DFT results

With GFN1-xTB (tight binding), we obtain for Ru (ruthenium metal) (space group Fm-3m, cubic) a polycrystalline P-wave velocity of 5.877 km s⁻¹, a transverse acoustic velocity v_T in polycrystalline form of 3.527 km s⁻¹ and an elastic Debye temperature θ_D of 481.4 K. As measured, Ru (P63/mmc) has a longitudinal speed of sound of 6530 m/s and a transverse speed of sound of 3.93 km/s (single crystal, 295 K). As measured, Ru (hexagonal, P63/mmc) has a Debye temperature of 600 K. With r²SCAN, we obtain for K2Sn2CS (space group P3m1) a near-Fermi-level density of states (DOS, window half-width ≈ 0.2 eV) of 0.667 states/eV per atom.